First-principles data

| Formula | Space group | System | Functional | Result | measured |
|---|---|---|---|---|---|
| rhombohedral MgSiPAs | R3m, rhombohedral | ε_biax = -3% in the (0001) plane | DFT-PBEsol | lattice constant a 3.777 Å; c lattice constant 20.64 Å; D_calc 3.091 g cm⁻³; mean NN distance 2.331 Å; distance from phosphorus to the closest atom in its first coordination shell 2.354 Å; maximum distance from P to its first-shell neighbors 2.573 Å | - |
| cubic Ti3Sb | Pm-3n, cubic | - | DFT-PBE | cell volume per atom 18 Å³/atom | volume = 17.76 Å³/atom (diffraction) |
| orthorhombic TaZrSi4 | Amm2, orthorhombic | - | SevenNet-l3i5 (machine-learned potential) | lowest Γ-point phonon frequency excluding acoustic modes (imaginary reported as negative) 102.9 cm⁻¹ | - |
| rhombohedral tetraaluminium tricarbide | R-3m, rhombohedral | [1-100] axis strained uniaxially by +2.4% | HSEsol | calculated lowest direct band-gap energy E_dir 2.753 eV | - |
| Ca4Ni6WO16 | Fmm2 | - | DFT-r2SCAN | net spin moment 0.0 μB per atom | - |
| AlGaB2N4 | Amm2 | +2% uniaxial strain along [001], other dimensions held | DFT-PBEsol | lowest Γ-point phonon frequency excluding acoustic modes (imaginary reported as negative) 192.6 cm⁻¹; orientationally averaged electronic relative permittivity ε_r,∞ 5.232; direction-averaged n(0) 2.288 | - |
| Ba3Ti2SnO9 | Amm2 | +0.8% uniaxial strain along [001] | r2SCAN+rVV10 | calculated lowest direct band-gap energy E_dir 2.886 eV | - |
| hexagonal ordered PdSe0.5Te0.5 | P-6m2, hexagonal | ε_biax = +1% in the (11-20) plane | DFT-PBE | (11-20) out-of-plane strain -1.506 % | - |